Computed values

1. Al₂NP (space group R3m), Pm order with 50% unlike pairs: PET-OMat-S (machine-learned potential) volume 15.2 Å³/atom
2. Tb2BiO2 (space group I4/mmm), +1.5% biaxial strain in the (100) plane: DFT-PBE volume 21.4 Å³/atom
3. ordered SrHf₀.₅Zr₀.₅O₃ (space group P4/mmm): PET-MAD-S 1.6 (machine-learned potential) volume 14.1 Å³/atom
4. ordered Si₁.₅Ge₁.₅N₄ (space group R3), +1.5% uniaxial strain along [0001]: DFT-PBEsol volume 10.6 Å³/atom
5. ordered In₀.₆Ga₀.₄Sb (space group Cm), +1.2% uniaxial strain along [100]: DFT-PBEsol volume 32.3 Å³/atom
6. ordered Hg₀.₅Zn₀.₅Se₀.₅Te₀.₅ (space group P2), -1.5% biaxial strain in the (001) plane: MACE-MPA-0 (machine-learned potential) volume 26.8 Å³/atom
7. ordered Hg₀.₂₅Zn₀.₇₅S (space group P4̄m2), +1.2% biaxial strain in the (001) plane: CHGNet 0.3.0 (machine-learned potential) volume 22.0 Å³/atom
8. Cs2BrI (space group P4/mmm): PET-MAD-S 1.6 (machine-learned potential) volume 44.6 Å³/atom
9. Si₃GeSn₂ (space group Cm), -0.75% uniaxial strain along [001]: DFT-PBEsol volume 24.7 Å³/atom
10. dicobalt germanide (Co₂Ge) (space group Pnma), +1% biaxial strain in the (010) plane: DFT-PBEsol volume 11.3 Å³/atom
11. SiGe (space group Pmma): GFN1-xTB (tight binding) volume 23.0 Å³/atom
12. LiIrIn2 (space group Fm-3m): MACE-MPA-0 (machine-learned potential) volume 17.5 Å³/atom [measured: volume = 16.88 Å³/atom (diffraction)]
13. double perovskite tricalcium tungstate, +0.8% biaxial strain in the (001) plane: SevenNet-l3i5 (machine-learned potential) volume 13.5 Å³/atom [measured: unstrained Ca3WO6 (P21/c): volume = 12.91 Å³/atom (diffraction)]
14. HfNbTi2O8 (space group Cm), +1.6% biaxial strain in the (100) plane: DFT-PBEsol volume 13.1 Å³/atom
15. Mg4Zn3O7 (space group Cm), +3% uniaxial strain along [001]: DFT-PBEsol volume 9.7 Å³/atom
16. B₂NP (space group P6̄m2): rev-vdW-DF2 volume 12.3 Å³/atom
17. H2HgSnO4 (space group Pmc21): DFT (r2SCAN) volume 11.1 Å³/atom
18. AuCu2Sn (space group Amm2), +0.5% biaxial strain in the (001) plane: PET-OMat-S (machine-learned potential) volume 16.5 Å³/atom
19. SnC₃ (space group P4̄m2), +1.6% uniaxial strain along [001]: PET-OMAD-S+D3(BJ) (machine-learned potential) volume 10.0 Å³/atom
20. Mg3Zn4O7 (space group R3m), R3m order with 43% unlike pairs: rigid-ion Morse (force field) volume 11.8 Å³/atom
21. NbW₆MoPt₄ (space group Pm): DFT-PBEsol volume 15.6 Å³/atom
22. HfVNi₂ (space group P4/mmm): SevenNet-l3i5 (machine-learned potential) volume 14.2 Å³/atom
23. K₆ZnTe₄ (space group P6₃mc): DFT (r2SCAN) volume 39.2 Å³/atom
24. Li6CdZn (space group R-3m): DFT-PBEsol volume 16.7 Å³/atom
25. ordered Hf₀.₂₅Ti₀.₇₅ (space group Imm2), -1.2% uniaxial strain along [100]: DFT-PBEsol volume 17.9 Å³/atom
26. CdV₂P₄O₁₄ (space group P1̄): PBE+U volume 12.6 Å³/atom [measured: volume = 11.79 Å³/atom (diffraction)]
27. zinc silicon nitride (ZnSiN₂) (space group P2₁/c), -1.5% biaxial strain in the (001) plane: SevenNet-l3i5 (machine-learned potential) volume 10.9 Å³/atom
28. La₃InC (space group Pm3̄m): PET-OMat-S (machine-learned potential) volume 28.8 Å³/atom
29. TiGeSi₂O₈ (space group P3m1), at 20 GPa: DFT (LDA) volume 17.0 Å³/atom
30. ScZnAlO₄ (space group R3m), -3% biaxial strain in the (0001) plane: DFT-PBEsol volume 10.4 Å³/atom
31. GaAlAsBi (space group Pmm2), +2% uniaxial strain along [001]: DFT-PBE volume 28.5 Å³/atom
32. BaCd₂Sb₂ (space group P3̄m1): DFT-PBE volume 33.5 Å³/atom